DFT results

crystal & space group & case & theory & remark & result & experiment \\
\hline
InGaS3 & Cmc21 & +0.75% biaxial strain in the (010) plane & HSE06+D3 & - & V/N 22.7 Å^3/atom & - \\
CsCl-type CoHf & - & - & r2SCAN & - & V/N 15.9 Å^3/atom & volume = 15.84 Å³/atom (diffraction) \\
TaMo$_{5}$ & No. 164 & - & PBEsol & without LO-TO splitting & highest-frequency Γ mode without LO–TO splitting 242 cm⁻¹ & - \\
CoPtCu$_{10}$ & No. 12 & at 6 GPa & HSE06 & - & V/N 11.9 Å^3/atom & - \\
Mg$_{2}$La & No. 227 & on the lattice of Mg2Y & PBEsol & - & ⟨d$_{NN}$⟩ 3.167 Å; mean bond length between the La site and its 16 nearest neighbours 3.551 Å & - \\
InGeTe2 & R-3m & -1% uniaxial strain along [1-100] & r2SCAN & - & a-axis length 4.279 Å; c 21.24 Å; mass density 6.506 g/cm3; ⟨d$_{NN}$⟩ 3.016 Å; shortest center-to-vertex distance in the Te coordination polyhedron 2.993 Å; longest center-to-vertex distance in the Te coordination polyhedron 3.100 Å & - \\
NaAlS$_{2}$ & No. 119 & - & HSE06 & - & calculated minimum direct band gap 4.041 eV & - \\
Na$_{2}$LiZr$_{3}$Rh$_{3}$Sn$_{3}$ & No. 44 & - & HSE06 & - & ΔH$_{f}$ -0.69 eV/atom & - \\